Task: estimate the PBE result for monoclinic ZrGeSi2O8 in Pm.
Answer: m_e* 0.67 mₑ

Task: estimate the BLYP result for a 2D sheet of YSb3Te6 (fixed BiSb3Te6 cell) (remark: doubtful).
Answer: VBM depth below vacuum 5.0 eV

Task: estimate the MS2 result for TaMoC2 in R-3m (at 9 GPa).
Answer: average DOS within approximately ±0.2 eV of the Fermi level 0.431 states/eV per atom and mean Fermi speed 5.942 10⁵ m/s

Task: estimate the PBEsol result for half-Heusler FeTaSb.
Answer: K_0 192 GPa

Task: estimate the r2SCAN result for orthorhombic sodium molybdate (Na2MoO4) in Cmcm (fixed Na2CrO4 cell).
Answer: m_e* 3.65 mₑ

Task: estimate the PBEsol result for orthorhombic ordered Ta0.25Nb0.75As0.5P0.5 in Pmm2 (uniaxially strained by +2.4% along [001], zero transverse strain).
Answer: average DOS within approximately ±0.2 eV of the Fermi level 0.175 states/eV per atom, strain-induced change in total energy 7.189 meV per atom and uniaxial tensile stress (negative in compression) 5.923 GPa

Q: What does PBEsol give for ScGaO3 in R32?
A: The m_e* is 0.44 mₑ.

Q: What does rev-vdW-DF2 give for trigonal ScGe2SbTe5 in P3m1 (+0.75% shear, axes [11-20] and [0001])?
A: The m_e* is 0.22 mₑ.

Q: What does Stillinger-Weber (force field) give for trigonal ordered Hg0.5Zn0.5Se in P3m1 (+3% shear, axes [11-20] and [1-100])?
A: The strain-induced change in total energy is 1.891 meV per atom and the τ is 0.790 GPa.

Q: What does LDA give for TiBi2S6 in Fdd2 (+0.75% biaxial strain in the (001) plane) (remark: doubtful: it relaxed to a cell whose proportions differ from the given one's by over 8%)?
A: The cell volume per atom is 28 Å^3/atom.

Q: What does PBEsol give for trigonal ZnPbSe2 in P3m1?
A: The frequency of the lowest Γ-point optical mode (negative values denote imaginary frequencies) is 20.84 cm-1.

Task: estimate the PBEsol result for Co2PdNiGe4 in Pm (on the lattice of Pt2PdNiGe4).
Answer: average DOS within approximately ±0.2 eV of the Fermi level 0.471 states/eV per atom

Task: estimate the PBEsol result for rhombohedral Al5In2P7 in R3m (fixed In2Ga5P7 cell).
Answer: m_e* 0.35 mₑ

Task: estimate the PBEsol result for monoclinic Ge6C5 in C2/m.
Answer: cell volume per atom 12 Å^3/atom

Task: estimate the MACE-MPA-0+D3(BJ) (machine-learned potential) result for trigonal ordered In0.5Ga0.5S0.5Se0.5 in P3m1 (+3.6% (0001) biaxial strain) (remark: without LO-TO splitting).
Answer: highest optical phonon frequency at Γ 273 cm-1

Q: What does PET-OMat-S (machine-learned potential) give for tetragonal SmNaS2 in P4/mmm?
A: The cell volume per atom is 23 Å^3/atom.

Task: estimate the PBE result for orthorhombic Nb5Hf3N8 in Fmm2 (-1.5% (001) biaxial strain) (remark: doubtful: the average over energy may be far from the value at the Fermi level itself, and can even change the other way).
Answer: average DOS within approximately ±0.4 eV of the Fermi level 0.329 states/eV per atom

Task: estimate the LDA result for C49 TiSi2 in Cmcm (+0.75% uniaxial strain along [010]).
Answer: average DOS within approximately ±0.2 eV of the Fermi level 0.260 states/eV per atom

Q: What does PBE0@PBE give for orthorhombic SnSi5Ge6 in Pmm2 (-0.75% [010] uniaxial strain) (remark: doubtful: the step to a band edge, which was taken from another method's bands, may not hold here)?
A: The computed direct gap E_g,dir is 1.473 eV.

Q: What does PBEsol give for B2 MnNi in Pm-3m (at 15 GPa)?
A: The cell volume per atom is 11 Å^3/atom.
In experiments on MnNi (Pm-3m) at ambient pressure, the volume is 13.23 Å³/atom (diffraction).

Task: estimate the PBE+U result for rhombohedral Fe2BiTiO6 in R3 (-1.6% [0001] uniaxial strain).
Answer: total magnetic moment per atom 0.1 μ_B/atom

Q: What does r2SCAN give for tetragonal Sc2LuLaO6 in I-42m (remark: doubtful)?
A: The hole effective mass m_h* harmonically averaged over directions is 1.054 mₑ.

Q: What does GW (G0W0 from PBEsol) give for Ga4P3As in P-4m2 (-1.6% biaxial strain in the (001) plane)?
A: The computed bandgap is 1.7 eV.
As measured, GaP0.75As0.25 (alloy, F-43m) has a band gap of 2.12 eV (300 K, indirect, single-crystal epitaxial film, optical measurement).

Q: What does rSCAN give for tetragonal Pd4Se in P-421c (+1.5% [001] uniaxial strain)?
A: The average DOS within approximately ±0.2 eV of the Fermi level is 0.463 states/eV per atom.